{"compound": "monoclinic SO3", "space_group": "P21/c", "system": "biaxial ε∥ = +0.75%, (001) plane", "method": "DD-RSH-CAM", "calculated smallest direct gap [eV]": 10.99}
{"compound": "triclinic V2Ca2O7", "space_group": "P-1", "system": "biaxial ε∥ = +1%, (001) plane", "method": "HSEsol", "calculated smallest direct gap [eV]": 4.512, "observed": "unstrained V2Ca2O7 (P-1): band gap 2.67 eV (powder, UV-visible absorption edge)"}
{"compound": "rhombohedral Li2CsAs", "space_group": "R-3m", "method": "HSE06", "calculated smallest direct gap [eV]": 1.202}
{"compound": "rhombohedral TiO2", "space_group": "R3m", "system": "at the lattice parameters of MoO2", "method": "HSE06+D3(BJ)", "calculated smallest direct gap [eV]": 2.876, "observed": "unstrained TiO2 (anatase, I41/amd): smallest direct gap 3.98 eV (experiment quoted from earlier work)"}
{"compound": "monoclinic Ge2BiSbSe5", "space_group": "Cm", "system": "uniaxial ε_[100] = +1%, ε⊥ = 0", "method": "HSE06", "calculated smallest direct gap [eV]": 0.600, "energy relative to the unstrained cell [meV/atom]": 0.393, "uniaxial stress, positive in tension [GPa]": 0.464}
{"compound": "rhombohedral ThLiNS", "space_group": "R-3m", "system": "at the lattice parameters of LiThNSe", "method": "optB88-vdW", "calculated smallest direct gap [eV]": 2.043}
{"compound": "3R-MoTe2", "space_group": "R3m", "system": "+3% biaxial strain in the (0001) plane, other dimensions held", "method": "GW (G₀W₀@r²SCAN)", "calculated smallest direct gap [eV]": 1.171, "observed": "unstrained MoTe2 (P63/mmc): smallest direct gap 1.06 eV (spectroscopic ellipsometry)"}
{"compound": "monoclinic NbLiF6", "space_group": "C2/m", "method": "PBEsol", "calculated smallest direct gap [eV]": 5.474}
{"compound": "Al6P5As", "space_group": "P-4m2", "system": "+1.6% uniaxial strain along [001]", "method": "RS-DDH", "calculated smallest direct gap [eV]": 2.239}
{"compound": "monoclinic AlCsSe3", "space_group": "Cc", "system": "biaxial ε∥ = +1.6%, (001) plane", "method": "BEEF-vdW", "calculated smallest direct gap [eV]": 1.856}
{"compound": "Li2GeSe2Te", "space_group": "Imm2", "system": "+3% biaxial strain in the (001) plane", "method": "HSE06", "calculated smallest direct gap [eV]": 1.752}
{"compound": "rhombohedral Zn4BeTe5", "space_group": "R3m", "method": "HSE06", "calculated smallest direct gap [eV]": 2.509}
{"compound": "In2Ga2AlN5", "space_group": "R3m", "method": "r2SCAN", "calculated smallest direct gap [eV]": 0.863}
{"compound": "TiGeO4", "space_group": "Cmmm", "method": "SCAN+rVV10", "calculated smallest direct gap [eV]": 1.669}
{"compound": "rhombohedral PdBaO3", "space_group": "R-3", "method": "HSE06", "calculated smallest direct gap [eV]": 2.433, "hole mass (harmonic mean over directions) [m_e]": 2.857}
{"compound": "tetragonal SiO2", "space_group": "I4/m", "method": "evGW0@PBEsol", "calculated smallest direct gap [eV]": 9.633, "observed": "SiO2 (P42/mnm): optical gap 8.75 eV (single crystal, 290 K, optical absorption threshold)"}